compound  symmetry  case  functional  remark  ionization energy [eV]  measured
cubic dititanium carbide  -  (001) slab, 4.3 Å film  PBEsol  -  3.85  -
In2SeS  -  2D sheet  PBEsol  doubtful  6.28  -
In2GaAlN4  Cm  (010) surface, 8.4 Å film  PBE  -  5.38  -
zinc-blende gallium phosphide  -  (110) slab, 5.8 Å film  PBEsol  -  5.40  ionisation energy 6.01 eV ((110) face)
wurtzite magnesium oxide  P6_3mc, #186  (11-20) slab, 9.9 Å film  PBEsol  -  5.70  MgO (Fm-3m): ionisation energy 9.1 eV (UPS)
Mg2ZnCl6  -  Cl-site Se (Se_Cl) (next to 1 Mg and 2 Zn) in a sheet, 1 in 18  HSE06@PBE  doubtful  7.96  -
Zn5SeTe4  R3m  (11-20) surface, 6.4 Å film  WC  -  5.38  -
cassiterite (tin dioxide)  -  (100) slab, 14.5 Å film  PBE  -  7.94  SnO2 (P42/mnm): ionisation energy 8.6 eV